According to GGA-PBE, MgCu<sub>2</sub>PbTe<sub>4</sub> [I-4, tetragonal] has a formation energy of -0.27 eV/atom.
At the PET-OMat-S (machine-learned potential) level, Pd2Ga [P-62m] shows a formation energy of -0.59 eV/atom. Measurements on Pd2Ga (Pnma) find a formation enthalpy of -193.2 kJ/mol, or -0.6675 eV/atom (powder, direct synthesis calorimetry).
At the GGA-PBE level, YScAlN3 [P21] shows a formation energy of -1.52 eV/atom.
At the GGA-PBEsol level, TiTaAl<sub>2</sub> [Amm2, orthorhombic] shows a formation energy of -0.32 eV/atom.
According to DFT-LDA, Co<sub>2</sub>AuNiAs<sub>2</sub> [P-62m, hexagonal] (remark: doubtful: it includes the strain energy of another functional's geometry) has a formation energy of 0.21 eV/atom.
According to SevenNet-0 (machine-learned potential), AlAsS<sub>4</sub> [Cmmm, orthorhombic] (remark: doubtful: it relaxed to a cell whose proportions differ from the given one's by over 8%) has a formation energy of -0.24 eV/atom.
At the DFT-LDA level, Fe<sub>2</sub>Ni [P-3m1, trigonal] (remark: doubtful: it includes the strain energy of another functional's geometry) shows a formation energy of 0.13 eV/atom.
At the r²SCAN level, Ca<sub>2</sub>In<sub>3</sub>As<sub>3</sub> [P4mm, tetragonal] (remark: doubtful: it includes the strain energy of another functional's geometry) shows a formation energy of -0.51 eV/atom.
According to MACE-MPA-0 (machine-learned potential), Fe<sub>2</sub>PtNi [P2/m, monoclinic] has a formation energy of -0.07 eV/atom.
According to GGA-PBE, NiCr<sub>2</sub>O<sub>4</sub> [Fd-3m, cubic] (remark: doubtful: it includes the strain energy of another functional's geometry) has a formation energy of -1.61 eV/atom. Experiment gives it a formation enthalpy of -1375.7 kJ/mol (cubic, 298 K).
At the PET-OMat-S (machine-learned potential) level, V<sub>4</sub>Ni<sub>4</sub>SnSi<sub>3</sub> [P-43m, cubic] shows a formation energy of -0.26 eV/atom.
According to r²SCAN, Cd<sub>5</sub>HgS<sub>6</sub> [P3m1, trigonal] has a formation energy of -0.70 eV/atom.